DFT-r2SCAN gives Fe4CoSiB2 in I4/mcm, no. 140 a volume of 9.7 Å³ per atom.
DFT-r2SCAN gives Ba2SmMgN3 in P2_12_12_1, no. 19 a volume of 19.7 Å³ per atom.
DFT-HSE06 gives Cs4NaPbNS3 in P1, no. 1 a volume of 37.0 Å³ per atom.
DFT-r2SCAN predicts that V2CrB6 in P6/mmm, no. 191 has a volume of 7.8 Å³ per atom.
DFT-r2SCAN predicts that TiNbMnNi in F-43m, no. 216 has a volume of 13.8 Å³ per atom.
DFT-r2SCAN predicts that Ti2Nb3C in P-1, no. 2 has a volume of 15.6 Å³ per atom.
r²SCANh predicts that olivine-type Mg2GeS4 has a volume of 20.5 Å³ per atom.
r²SCAN+rVV10 predicts that YMnTe3 in C2/m, no. 12 has a volume of 28.2 Å³ per atom.
DFT-r2SCAN gives In2Al in P-3, no. 147 a volume of 23.2 Å³ per atom.
optB86b-vdW gives Mg2Si2Te3 in R-3m, no. 166 a volume of 26.4 Å³ per atom.
r²SCAN+rVV10 predicts that LaGeNbSe5 in Pnma, no. 62 has a volume of 24.8 Å³ per atom.
As measured, NbCo2 (Fd-3m) has a volume of 12.95 Å³/atom (diffraction). DFT-r2SCAN gives cubic Laves phase NbCo2 a volume of 13.0 Å³ per atom.